Benchmark for RbH2PO3 (P21/c)

Volume
- calculated, r²SCAN: 14.34 Å³/atom
- expt.: 14.09 Å³/atom (150 K, diffraction)